DFT results

formula  symmetry  system  theory  remark  result  measured
gallium(I) chloride  Cmcm  -  r2SCAN+rVV10  -  net spin moment 0.00 Bohr magnetons per atom  -
LaScSe3  Pnma  (101) surface  r2SCAN+rVV10  -  γ_surf 0.78 J m⁻²  -
A15 Mo3Al  Pm-3n  (100) surface, another cut  r²SCAN  -  γ_surf 3.00 J m⁻²  -
aluminium trifluoride  P6/mmm  -  r2SCAN+rVV10  -  mean atomic volume 12.5 Å³/atom  AlF3 (R-3c): volume = 10.90 Å³/atom (diffraction)
GaAs: GaAs with 3 As added, in charge state −1, structure a0e6c9  -  -  Ours   (PBEsol)  -  relative energy (starting structure = 0) -0.26 eV  -
Ce2Th3N6H2  R-3m  -  r2SCAN+rVV10  -  mean atomic volume 15.4 Å³/atom  -
CaPtAl4Si2  P4/mmm  (001) surface  r²SCAN  -  work function 3.08 eV  -
LiPbF3  R3m  (10-10) surface  r²SCAN  -  γ_surf 0.53 J m⁻²  -
crystal of CuI grown at anion share 0.75 and a temperature of 350 °C, with lithium doping of 10^18.5 per cm³  -  -  VASP (PBEsol with hybrid band edges)  -  log₁₀ of the valence-band hole concentration in cm⁻³ 19.14; log₁₀ solid solubility (cm⁻³) 21.44; supersaturation Δμ -0.363 eV  -
TiSi2N4  P63/mmc  (0001) surface  r2SCAN+rVV10  -  ionization potential 7.19 eV  -
TbScH4  P4/mmm  -  r²SCAN  4f moments left out  net spin moment 0.00 Bohr magnetons per atom  -
copper antimony ditelluride  P6_3mc  -  r2SCAN+rVV10  -  mean atomic volume 28.0 Å³/atom  -
Ca2Si3  Cmcm  -  r²SCAN  -  mean atomic volume 21.6 Å³/atom  -
Y2PaPO4  R-3m  -  r²SCAN  -  mean atomic volume 15.4 Å³/atom  -
ThCoP  P63/mmc  -  r²SCAN  -  net spin moment 0.00 Bohr magnetons per atom  -
RhIn (B2) system at a degree of In richness of 0.55  -  -  PBE surface energies in the Wulff construction  -  relative surface area of {100} faces 0.000 %; share of the leading facets 44.8 %  -
AlInAs2 on AlGa3As2Sb2 at +0.25% strain, cation first  -  -  Ours   (LDA)  positive if it keeps its carrier in the second material  ΔEv 0.434 eV; CBM offset 0.101 eV  -
ScPdGa4  Cmcm  -  r²SCAN  -  calculated bandgap energy 0.00 eV  -
Si: the Si(001) surface with 1 P and 1 H added, structure 7b3979  -  -  Ours   (PBEsol)  -  relative energy (starting structure = 0) -0.52 eV  -
ZrCoSn  P-62m  -  r²SCAN  -  mean atomic volume 17.6 Å³/atom  volume = 17.48 Å³/atom (diffraction)
AlHF2  Cc  -  HSE06  -  calculated minimum direct energy gap 6.99 eV  -
CaAs2O6  P-31m  -  HSE06  -  calculated minimum direct energy gap 6.01 eV  -
Tl2BrF  R-3m  -  HSE06  -  calculated minimum direct energy gap 2.61 eV  -
lanthanum tritelluride  P2_1/m  -  rev-vdW-DF2  -  ΔEf -0.90 eV per atom  -